{"formula": "Li2MnCl4", "sg": "Cmmm", "xc": "PBEsol", "G_VRH [GPa]": 15.71, "Young's modulus (Voigt–Reuss–Hill average) [GPa]": 39.21, "highest Γ-point phonon frequency of the simulation cell [cm^-1]": 345.2, "largest single-site spin moment (m_max) [Bohr magnetons]": 4.411, "magnetocrystalline anisotropy energy (positive for an easy axis) [meV atom⁻¹]": -0.003, "volumetric magnetocrystalline anisotropy Kmc (positive for easy axis, negative for easy plane) [MJ/m³]": -0.024}
{"formula": "rock-salt KBr", "sg": "Fm-3m", "xc": "PET-OMat-S+D3(BJ) (machine-learned potential)", "formation energy [eV/atom]": -2.0, "lab value": "formation enthalpy = -393.9 kJ/mol (compiled standard enthalpy)"}
{"formula": "Co4CuMnSn2", "sg": "P4/mmm, no. 123", "case": "2 + 2 superlattice", "xc": "HSE06", "remark": "doubtful: it relaxed to a cell whose proportions differ from the given one's by over 8%", "net spin moment [Bohr magnetons per atom]": 1.3}
{"formula": "chalcopyrite copper indium selenide", "sg": "I-42d, no. 122", "xc": "AM05", "calculated band gap Eg [eV]": 0.0, "lab value": "band gap = 1.04 eV (chalcopyrite)"}
{"formula": "Ge3SiTaZr", "sg": "Pmm2, no. 25", "case": "1 + 1 superlattice", "xc": "WC", "density of states within about 0.4 eV of the Fermi energy [states/eV per atom]": 0.541}
{"formula": "N2SrZr", "sg": "R-3m, no. 166", "xc": "PBEsol", "calculated band gap Eg [eV]": 0.2}
{"formula": "Li2S3Si", "sg": "Cc, no. 9", "xc": "TASK", "remark": "doubtful", "orientationally averaged effective hole mass (harmonic average) [mₑ]": 2.340}
{"formula": "NiAs-type titanium monosulphide", "xc": "N12", "density of states within about 0.4 eV of the Fermi energy [states/eV per atom]": 0.537}
{"formula": "Cd2GeN4Si", "sg": "P2221, no. 17", "case": "2 + 2 superlattice", "xc": "TM", "mean atomic volume [Å³ per atom]": 12}
{"formula": "CoHfNiZr", "sg": "Amm2, no. 38", "xc": "HSE06", "density of states within about 0.4 eV of the Fermi energy [states/eV per atom]": 0.602}
{"formula": "Ir5Ti6W", "sg": "Cmmm, no. 65", "xc": "BEEF-vdW", "density of states within about 0.4 eV of the Fermi energy [states/eV per atom]": 0.902}
{"formula": "Al2CoFeIr2Mn2", "sg": "P-4m2, no. 115", "xc": "r²SCAN", "mean atomic volume [Å³ per atom]": 13}
{"formula": "Au10CrTi", "sg": "Pmmm, no. 47", "case": "1 + 1 superlattice", "xc": "r²SCAN", "density of states within about 0.4 eV of the Fermi energy [states/eV per atom]": 0.493, "spin polarization P close to the Fermi level [%]": 19.85, "largest single-site spin moment (m_max) [Bohr magnetons]": 3.894}
{"formula": "Ti3Sb", "sg": "Cmcm", "xc": "PBEsol", "reflectivity at 589 nm [%]": 55.74, "n(589 nm)": 2.939, "extinction coefficient at 589 nm": 3.323, "n(193 nm)": 1.609, "extinction coefficient at 193 nm": 2.395}
{"formula": "A15 IrV3", "xc": "r²SCAN", "mean atomic volume [Å³ per atom]": 13, "lab value": "volume = 13.70 Å³/atom (diffraction)"}
{"formula": "As4BeGe2Hg", "sg": "I-4, no. 82", "xc": "HSE06", "formation energy [eV/atom]": -0.1}
{"formula": "CuNi", "sg": "P-6m2, no. 187", "case": "1 + 1 superlattice", "xc": "vdW-DF", "density of states within about 0.4 eV of the Fermi energy [states/eV per atom]": 1.129}
{"formula": "A15 Nb3Al", "sg": "Pm-3n", "xc": "r²SCAN", "density of states within about 0.4 eV of the Fermi energy [states/eV per atom]": 1.221}
{"formula": "AgAu4La", "sg": "F-43m, no. 216", "xc": "r²SCAN", "density of states within about 0.4 eV of the Fermi energy [states/eV per atom]": 0.501}
{"formula": "BaGaNiPd", "sg": "P21/m, no. 11", "case": "2 + 2 superlattice", "xc": "r²SCAN", "formation energy [eV/atom]": -0.5}
{"formula": "Zr2CdC", "sg": "Cmcm", "xc": "r²SCAN", "lattice parameter a [angstrom]": 3.322, "unit-cell edge length b [angstrom]": 18.30, "lattice constant c [angstrom]": 4.683, "density [g/cm^3]": 7.157, "nearest-neighbor distance averaged over all atoms [angstrom]": 2.415, "mean separation ⟨d⟩ between zirconium and its 2 closest neighbors [angstrom]": 2.287}
{"formula": "WPt4", "sg": "I4/m", "xc": "vdW-DF-C09", "calculated band gap Eg [eV]": 0.0}
{"formula": "LaIr2AsSi", "sg": "I4mm", "xc": "PBEsol", "density of states within about 0.4 eV of the Fermi energy [states/eV per atom]": 0.412}
{"formula": "CoPt4Rh", "sg": "Cmme, no. 67", "case": "2 + 2 superlattice", "xc": "r²SCAN", "mean separation ⟨d⟩ between cobalt and its 12 closest neighbors [angstrom]": 2.690}
{"formula": "FePd5", "sg": "Cmmm, no. 65", "xc": "EAM (force field)", "G_VRH [GPa]": 55.19, "Young's modulus (Voigt–Reuss–Hill average) [GPa]": 151.5, "highest Γ-point phonon frequency of the simulation cell [cm^-1]": 224.1, "VRH Poisson's ratio": 0.372, "polycrystalline longitudinal elastic wave velocity vl [km s⁻¹]": 4.874, "isotropic aggregate VS [km s⁻¹]": 2.198}
{"formula": "Br4MnRb2", "sg": "I4/mmm, no. 139", "xc": "r²SCAN", "remark": "not the ground state", "mean atomic volume [Å³ per atom]": 35}
{"formula": "BCRu2", "sg": "P-6m2, no. 187", "case": "1 + 1 superlattice", "xc": "AM05", "mean atomic volume [Å³ per atom]": 10}
{"formula": "BiSSc3Se", "sg": "Pmmn, no. 59", "case": "2 + 2 superlattice", "xc": "PBEsol", "mean atomic volume [Å³ per atom]": 21}
{"formula": "TlAgS", "sg": "P4/nmm", "xc": "rev-vdW-DF2", "CBM effective mass [mₑ]": 0.16}
{"formula": "AlInRh2", "sg": "Fm-3m, no. 225", "case": "1 + 1 superlattice", "xc": "r²SCAN", "mean atomic volume [Å³ per atom]": 15}
{"formula": "O4SnZr", "sg": "Pmmn, no. 59", "case": "2 + 2 superlattice", "xc": "r²SCAN", "calculated band gap Eg [eV]": 2.6}
{"formula": "AsGa4P2Sb", "sg": "I-4, no. 82", "xc": "SevenNet-0 (machine-learned potential)", "mean atomic volume [Å³ per atom]": 23}